crystal, space group, case, method, result, observed
BN, F-43m, -, PET-OMAD-S (machine-learned potential), volume 6 Å³ per atom, volume 5.91 Å³/atom (diffraction)
B2PSb, P-4m2, at 4 GPa, LDA, mean electron effective mass 0.31 electron masses, -
AgAlTe2, I-42d, -, PBE+D3, hole mass (harmonic mean over directions) 0.275 m_e, -
Ba2MgWSe6, "Fm-3m, #225", -, PET-MAD-S 1.6 (machine-learned potential), bulk modulus 58 GPa, -
hcp Mg, P63/mmc, -, PBEsol, "density of states within about 0.2 eV of the Fermi level 0.428 states/eV per atom; Drude plasma energy (mean over directions) 7.735 eV; Drude plasma energy (in the basal plane) 7.536 eV; Drude plasma energy (along c) 8.119 eV; resistivity times mean free path, ρλ (mean over directions) 9.336 10⁻¹⁶ Ω m²; resistivity times mean free path, ρλ (in the basal plane) 9.667 10⁻¹⁶ Ω m²", -
In3GaSb4, P-43m, -, PBEsol, volume 33 Å³ per atom, -
cubic boron arsenide, -, "-2.25% uniaxial deformation along [110], cell otherwise fixed", HSE06@PBE, calculated band gap 1.6 eV, "unstrained BAs (cubic, F-43m): band gap 1.81 eV"
Hf3ZrN4, "P-6m2, #187", -, PBEsol, resistivity at 300 K 14 μΩ cm, -